Calculated properties

[DFT (PBE)] cubic InTlK2 (space group F-43m, No. 216), -1.6% strain applied along the [110] axis: V/N = 34.3 A^3/atom
[PET-OMat-S (machine-learned potential)] trigonal SbGa2N3 (space group P3m1, No. 156): V/N = 14.3 A^3/atom
[DFT (PBE)] HfVO4 (space group Cmmm), +1.6% uniaxial strain along [100]: V/N = 11.6 A^3/atom
[PET-OMAD-S (machine-learned potential)] rock-salt SrS (space group Fm-3m, No. 225): V/N = 26.6 A^3/atom [measured: volume = 27.26 Å³/atom (diffraction)]
[Stillinger-Weber (force field)] rhombohedral Cd4S2SeTe (space group R3m, No. 160), -2% (0001) biaxial strain: V/N = 26.9 A^3/atom
[MEAM (force field)] tetragonal CuCo3 (space group I4/mmm, No. 139), +1.6% (110) biaxial strain: V/N = 11.6 A^3/atom
[MACE-MPA-0 (machine-learned potential)] rhombohedral Ta2LiKO6 (space group R32, No. 155): V/N = 12.4 A^3/atom
[PET-OMAD-S+D3(BJ) (machine-learned potential)] tetragonal BiNaSSe (space group I41md, No. 109): V/N = 23.2 A^3/atom